DFT results

MoUO4 in No. 13 by r²SCAN+rVV10 -> enthalpy of formation -2.8 eV per atom
AgMn(CO<sub>3</sub>)<sub>2</sub> in P-1, #2 by r²SCAN+U -> max. atomic moment 3.50 μB, μ<sub>0M</sub> 0.00 T, energy of the lowest non-ferromagnetic order relative to the ferromagnetic state -8 meV per magnetic atom
NbSn<sub>2</sub> intermetallic in Fddd, #70 by DFT (PBE) -> total magnetic moment per atom 0.0 μB per atom
GdScPt<sub>2</sub> intermetallic in Pnma, #62 by r2SCAN meta-GGA -> enthalpy of formation -1.2 eV per atom
chalcopyrite NaPN2 in I-42d by the RPA on the volume (on PBEsol's orbitals) -> RPA equilibrium volume 10.75 Å³ per atom [expt.: volume 10.78 Å³/atom (diffraction)]
AuIn2 in Fm-3m by DFT (PBEsol) -> ρ 10.13 g/cm³, D(E<sub>F</sub>) 0.34 per eV per atom [expt.: density 10.3 g/cm³]
β-TiFeH in Pmma, #51 by PBEsol+DMFT at 600 K with a fixed double counting -> DMFT magnetic-ion character of the band-edge states (lesser of the two edge values, 0 if there is no gap or a broad band defines it) 0.0 %
silver barium bismuth oxide AgBa<sub>2</sub>BiO<sub>6</sub> in R-3, #148 by DFT (PBE) -> total magnetic moment per atom 0.0 μB per atom